Computed values

* CoAg (R-3m): GGA-PBEsol a-axis length 2.670 Å, c 13.32 Å, density 10.10 g/cc, average nearest-neighbour interatomic distance 2.670 Å, minimum distance between any two atoms 2.670 Å
* silver subfluoride (Ag2F) (P-3m1): GGA-PBEsol a-axis length 2.945 Å, c 5.743 Å, density 9.036 g/cc, average nearest-neighbour interatomic distance 2.455 Å, minimum distance between any two atoms 2.455 Å [experimental value: a = 2.989 Å (anti-CdI2 type), density = 8.57 g/cm³]
* Pt2Se3Te (No. 156), iron-on-platinum substitution (next to 3 Se and 3 Te), 12.5% Fe doping: rev-vdW-DF2 a-axis length 3.638 Å, c 11.46 Å, avg. dopant–NN distance (6 neighbors) 2.494 Å, change in average atomic volume -0.709 %
* Ga4As3P (No. 215): GGA-PBEsol a-axis length 5.605 Å
* PdCo3Si8 (No. 65): LDA a-axis length 7.568 Å, cell length b 10.88 Å, c 3.761 Å, density 5.448 g/cc, average nearest-neighbour interatomic distance 2.285 Å, average distance between Co and its 8 nearest neighbours 2.292 Å
* GaAlP2 (No. 156): GGA-PBEsol a-axis length 3.849 Å, c 6.329 Å
* ScInN2 (No. 5): GGA-PBE a-axis length 5.670 Å, cell length b 9.761 Å, c 5.671 Å, density 6.329 g/cc, average nearest-neighbour interatomic distance 2.267 Å, lattice angle β of the conventional cell 109.6 degrees
* In3GaP4 (No. 1), titanium-on-indium substitution (site 3 of 3), substituted fraction x = 1/12: r²SCAN a-axis length 4.067 Å, cell length b 7.080 Å, c 7.095 Å, avg. dopant–NN distance (4 neighbors) 2.439 Å, change in average atomic volume -0.746 %
* CrO3 (No. 40), nitrogen-on-oxygen substitution (site 2 of 3), substituted fraction x = 1/24: PBE+D3(BJ) a-axis length 5.767 Å, cell length b 8.458 Å, c 4.743 Å, average distance from the dopant site to its nearest neighbor 1.618 Å, change in average atomic volume -0.543 %
* wadsleyite (Mg2SiO4): GGA-PBEsol a-axis length 5.713 Å, cell length b 11.46 Å, c 8.261 Å [experimental value: a = 5.692, b = 11.46, c = 8.253 Å (diffraction, on the paper's own axes)]
* ZnO (I4/mmm), Fe substituting for Zn, under -0.8% of biaxial strain in the (001) plane, 6.25% Fe: GGA-PBEsol a-axis length 2.998 Å, c 4.328 Å, avg. dopant–NN distance (6 neighbors) 2.115 Å, change in average atomic volume 0.294 %
* SnSiGe2 (No. 122): GGA-PBE a-axis length 5.907 Å, c 11.72 Å, density 4.745 g/cc, average nearest-neighbour interatomic distance 2.499 Å, minimum pair distance r_min (H atoms omitted) 2.442 Å